First-principles data

When h-boron nitride (+1.2% isotropic strain within the (0001) plane) is calculated with LDA, the calculated band gap is 3.94 eV. Measurements on unstrained BN (hexagonal, P63/mmc) find a band gap of 5.8 eV (direct).

When Ga2PSb (C2/m) is calculated with BEEF-vdW, the calculated band gap is 0.00 eV.

When Cs2AgI (R3m) is calculated with TASK, the calculated band gap is 3.45 eV.

We ran r²SCAN on CaBi2O6 (P-31m) (using the SrBi2O6 cell parameters) and found that its calculated band gap is 1.47 eV.

We ran PBEsol+U on Eu2O2Se (P-3m1) and found that its calculated band gap is 0.00 eV.

We ran HSE on ZrNbMo2Ge2 (P4mm) and found that its calculated band gap is 0.00 eV.

When PdNb2Se6 (C2/m) (using the PdNb2S6 cell parameters) is calculated with HISS, the calculated band gap is 0.00 eV.

When HfZr2GeO8 (P-42m) is calculated with RS-DDH, the calculated band gap is 5.99 eV.

We ran HSE on Ga2Te5 (digallium pentatelluride) (I4/m) (uniaxial [100] strain of +1.5%) and found that its calculated band gap is 1.66 eV. When Ga2Te5 (I4/m) is measured, the smallest direct gap is 1.36 eV (film, optical absorption corrected for scattering).

We ran SCAN0 on SnPtS4 (P-3m1) (uniaxial [1-100] strain of +4.5%) and found that its calculated band gap is 2.06 eV.

When NiCuAs (P4/nmm) (on the lattice of NiZnAs) is calculated with PBEsol+DMFT, the calculated band gap is 0.00 eV.

We ran optB88-vdW on Y2HfGa5 (I4mm) and found that its calculated band gap is 0.00 eV.

When La4Pd3O8 (I4/mmm) (+1.6% isotropic strain within the (001) plane) is calculated with HSE, the calculated band gap is 0.00 eV.

When HfMo3N4 (Pm-3m) is calculated with r2SCAN+D3(BJ), the calculated band gap is 0.00 eV.

We ran LC-ωPBE on zinc-blende CdTe (F-43m) (+2% biaxial strain in the (111) plane) and found that its calculated band gap is 5.81 eV. As measured, unstrained CdTe (zincblende, F-43m) has a band gap of 1.49 eV (298 K, direct).

We ran HSE on Na3TeF (Pm-3m) (pressurized to 6 GPa) and found that its calculated band gap is 3.94 eV.

We ran HISS on SrNiSi (P4/nmm) and found that its calculated band gap is 0.00 eV.

When Be2ZnCdS4 (Pm) (on the lattice of Be2ZnCdSe4) is calculated with HSE, the calculated band gap is 3.08 eV.

We ran HSE on SiGe (P4322) (-1.2% uniaxial strain along [001]) and found that its calculated band gap is 0.83 eV. Experiment gives Si0.5Ge0.5 (alloy, amorphous) an optical gap of 1.45 eV (film, hydrogenated a-Si,Ge:H, about 50 at.% Ge, glow discharge, Tauc plot).

When TaNbWMo3 (Pm) is calculated with GGA-PBEsol (remark: doubtful: it relaxed to a cell whose proportions differ from the given one's by over 8%), the calculated band gap is 0.00 eV.

We ran N12 on ordered Zr3Ga0.5Al0.5 (P-6m2) and found that its calculated band gap is 0.00 eV.

When CdIn2S4 (cadmium thioindate) (I-42m) (shear strain of +1.5% between the [001] and [100] directions) is calculated with GGA-PBEsol, the calculated band gap is 1.26 eV. When unstrained CdIn2S4 (spinel, Fd-3m) is measured, the band gap is 2.3 eV.

We ran r2SCANh on InGa2Sb3 (I-4m2) (pressurized to 2 GPa) and found that its calculated band gap is 0.79 eV.

We ran OFR2 on TiRhGe (P63/mmc) and found that its calculated band gap is 0.00 eV.

When α-PbO2-type stannic oxide (Pbcn) (+0.8% isotropic strain within the (001) plane) is calculated with HSE12, the calculated band gap is 3.57 eV. When SnO2 (Pbcn) is measured, the band gap is 3.74 eV (film, optical transmission).

When Ca2ZnTe3 (P-3m1) is calculated with SCAN+rVV10, the calculated band gap is 1.09 eV.

When BeMg3SeTeS2 (Cm) (uniaxial [010] strain of +0.8%) is calculated with GLLB-SC, the calculated band gap is 4.68 eV.

When MgZrO3 (R-3c) is calculated with HSE (remark: doubtful: two programs disagree under PBEsol), the calculated band gap is 5.79 eV.

When GaAl5Sb6 (P-4m2) is calculated with r²SCAN, the calculated band gap is 1.27 eV.

When PdSiS3 (C2/m) is calculated with HSE, the calculated band gap is 2.28 eV.

When ordered Cd0.5Hg0.5S (I-42d) is calculated with r²SCAN, the calculated band gap is 0.64 eV.

When tetragonal potassium niobium oxide (uniaxial [001] strain of -1%) is calculated with DD-r2SCANH, the calculated band gap is 3.48 eV.